Calculations on yttrium-site hafnium in Y2CoIn8 (No. 65) (1 in 6) with r2SCAN meta-GGA yield a length of lattice vector a of 6.427 Å, a lattice constant b of 6.445 Å, a lattice constant c of 12.01 Å, a mean dopant–neighbour distance over the 12 closest atoms of 3.179 Å and a change in average atomic volume of -1.325 %.
Calculations on CrRu2Sn (No. 166) with r2SCAN meta-GGA yield a length of lattice vector a of 4.378 Å and a lattice constant c of 10.71 Å.
With r2SCAN meta-GGA, we obtain for CsAg3F6 (No. 1) a length of lattice vector a of 6.076 Å, a lattice constant b of 6.092 Å and a lattice constant c of 6.161 Å.
Calculations on niobium-site vanadium in BaNbO3 (No. 194) (1 in 8) with r2SCAN meta-GGA yield a length of lattice vector a of 5.921 Å, a lattice constant c of 9.576 Å, a mean dopant–neighbour distance over the 6 closest atoms of 2.081 Å and a change in average atomic volume of -0.131 %.
Calculations on S substituting for F (site 1 of 2) in Li5HF4 (R-3m) (1 in 16) with r2SCAN meta-GGA yield a length of lattice vector a of 2.886 Å, a lattice constant c of 35.63 Å, a mean dopant–neighbour distance over the 6 closest atoms of 2.245 Å and a change in average atomic volume of 7.367 %.
Calculations on oxygen-site sulfur (3-fold site) in RbLiZnO2 (No. 12) (8.33% S) with HSE06 hybrid DFT yield a length of lattice vector a of 10.90 Å, a lattice constant b of 3.460 Å, a lattice constant c of 8.730 Å, a mean dopant–neighbour distance over the 3 closest atoms of 2.395 Å and a change in average atomic volume of 6.404 %.
With rVV10, we obtain for sulfur-site chlorine (site 6 of 7) in W2V2S7Se (No. 156) (1 in 21) a length of lattice vector a of 3.229 Å, a lattice constant c of 24.76 Å, a mean dopant–neighbour distance over the 3 closest atoms of 2.447 Å and a change in average atomic volume of 0.083 %.
With r2SCAN meta-GGA, we obtain for bismuth-site silicon (4-fold site) in Ba2Pd4SbBi3 (No. 21) (1 in 9) a length of lattice vector a of 6.872 Å, a lattice constant b of 6.899 Å, a lattice constant c of 10.78 Å, a mean dopant–neighbour distance over the 4 closest atoms of 2.412 Å and a change in average atomic volume of -2.001 %.
With r2SCAN meta-GGA, we obtain for boron-site gallium in Ti2TaB6 (No. 191) (1 in 18) a length of lattice vector a of 5.377 Å, a lattice constant c of 3.279 Å, a mean dopant–neighbour distance over the 3 closest atoms of 1.965 Å and a change in average atomic volume of 4.579 %.
With r2SCAN meta-GGA, we obtain for silicon-site arsenic in orthorhombic inverse perovskite Sr3SiO (1 in 8) a length of lattice vector a of 7.127 Å, a lattice constant b of 10.08 Å, a lattice constant c of 7.115 Å, a mean dopant–neighbour distance over the 8 closest atoms of 3.398 Å and a change in average atomic volume of -0.452 %.
With DFT (PBEsol), we obtain for oxygen-site sulfur (site 1 of 3) in BaPbHf2O6 (No. 44) (1 in 18) a length of lattice vector a of 5.870 Å, a lattice constant b of 8.523 Å, a lattice constant c of 5.838 Å, a mean dopant–neighbour distance over the 2 closest atoms of 2.433 Å and a change in average atomic volume of 2.263 %.
With r2SCAN meta-GGA, we obtain for nickel-site vanadium in CuAu-type NiPt (1 in 16) (remark: doubtful) a length of lattice vector a of 2.709 Å, a lattice constant c of 3.589 Å, a mean dopant–neighbour distance over the 12 closest atoms of 2.650 Å and a change in average atomic volume of 0.384 %.
With r2SCAN meta-GGA, we obtain for V substituting for Cd (next to 4 Te) in Mg2Cd2SeTe3 (R3m) (1 in 8) a length of lattice vector a of 4.527 Å, a lattice constant c of 44.00 Å and a change in average atomic volume of -0.608 %.
Calculations on Ti2NbRuAl4 (No. 47) with r2SCAN meta-GGA yield a length of lattice vector a of 3.941 Å, a lattice constant b of 3.973 Å and a lattice constant c of 7.911 Å.
With r2SCAN meta-GGA, we obtain for silver-site platinum (next to 3 Ga and 6 Sc) in ScAgGa (No. 157) (1 in 9) a length of lattice vector a of 7.464 Å, a lattice constant c of 3.388 Å, a mean dopant–neighbour distance over the 9 closest atoms of 2.749 Å and a change in average atomic volume of -0.867 %.
Calculations on Rh3IrGe4 (Pm) with r2SCAN meta-GGA yield a length of lattice vector a of 5.644 Å, a lattice constant b of 3.375 Å and a lattice constant c of 6.392 Å.
Calculations on S substituting for I (site 1 of 2) in CuFeBr2I2 (P1) (1 in 8) with HSE06 hybrid DFT yield a length of lattice vector a of 6.298 Å, a lattice constant b of 6.250 Å, a lattice constant c of 6.920 Å, a mean dopant–neighbour distance over the 2 closest atoms of 2.169 Å and a change in average atomic volume of -2.418 %.
Calculations on Au substituting for Nb in NbTe4 (C2/c) (1 in 6) with DFT (PBEsol) yield a length of lattice vector a of 9.265 Å, a lattice constant b of 9.186 Å, a lattice constant c of 6.964 Å, a mean dopant–neighbour distance over the 8 closest atoms of 3.151 Å and a change in average atomic volume of 3.415 %.
With r2SCAN meta-GGA, we obtain for Ag2MnGeS4 (No. 82) a length of lattice vector a of 5.734 Å and a lattice constant c of 10.74 Å.
With r2SCAN meta-GGA, we obtain for AgBF5 (No. 85) a length of lattice vector a of 6.624 Å and a lattice constant c of 4.032 Å. In the lab, it shows a = 6.699, c = 4.012 Å (diffraction).
With r2SCAN meta-GGA, we obtain for Si substituting for B in LaBS3 (C2/m) (1 in 8) a length of lattice vector a of 10.60 Å, a lattice constant b of 8.378 Å, a lattice constant c of 4.522 Å, a mean dopant–neighbour distance over the 4 closest atoms of 2.104 Å and a change in average atomic volume of 2.044 %.
With r2SCAN meta-GGA, we obtain for BaSc2Pt2 (No. 139) a length of lattice vector a of 4.542 Å and a lattice constant c of 11.83 Å.
With HSE06 hybrid DFT, we obtain for Ca3InN3 (No. 63) a length of lattice vector a of 9.152 Å, a lattice constant b of 10.42 Å, a lattice constant c of 5.026 Å, a ρ of 3.838 g/cm^3, an average nearest-neighbour interatomic distance of 2.194 Å and a closest atom–atom distance of 2.083 Å.
With r2SCAN meta-GGA, we obtain for Pt6Zn8Al (No. 148) a length of lattice vector a of 7.321 Å and a lattice constant c of 15.53 Å.